| Compound | Space group | System | Functional | Remark | Highest zone-center phonon [cm⁻¹] | measured |
|---|---|---|---|---|---|---|
| titanium orthosilicate | No. 65 | - | DFT (PBEsol) | without LO-TO splitting | 849 | - |
| Ba$_{2}$OsBiO$_{6}$ | No. 148 | uniaxially strained by +0.75% along [1$\bar{1}$00] | DFT (r2SCAN) | not the ground state; without LO-TO splitting | 731 | - |
| RbAuS$_{2}$ | No. 47 | - | DFT (r2SCAN) | without LO-TO splitting | 342 | - |
| Sr$_{3}$Ga$_{2}$O$_{6}$ | No. 139 | - | DFT (PBEsol) | without LO-TO splitting | 640 | - |
| Ca$_{2}$ZnNi$_{2}$ | No. 71 | under biaxial strain of +1.6% in the (100) plane | DFT (r2SCAN) | without LO-TO splitting | 218 | - |
| TaP | I41md | -1.6% uniaxial strain along [110] | DFT (r2SCAN) | without LO-TO splitting | 413 | unstrained TaP (non-centrosymmetric body-centred tetragonal (NbAs type), I41md): highest zone-centre phonon 410.9 cm⁻¹ (single crystal, 300 K, polarized micro-Raman) |
| GaAl$_{4}$As$_{5}$ | No. 119 | - | DFT (PBEsol) | without LO-TO splitting | 386 | - |
| LaInSe$_{2}$ | No. 31 | - | DFT (PBEsol) | without LO-TO splitting | 197 | - |
| Ruddlesden-Popper Ba$_{2}$ZrO$_{4}$ | - | uniaxially strained by +2% along [100] | DFT (PBEsol) | without LO-TO splitting | 541 | - |
| HfZr$_{3}$Ge$_{2}$N$_{2}$ | No. 156 | - | MACE-MPA-0 (machine-learned potential) | without LO-TO splitting | 436 | - |
| Na2AgRhCl6 | R3 | - | DFT (r2SCAN) | without LO-TO splitting | 309 | - |
| In$_{3}$Al$_{2}$PSb$_{4}$ | No. 160 | +3% (0001) biaxial strain, out-of-plane dimension fixed | GAM | doubtful: the pseudopotential, basis or grid may have caused an error; without LO-TO splitting | 393 | - |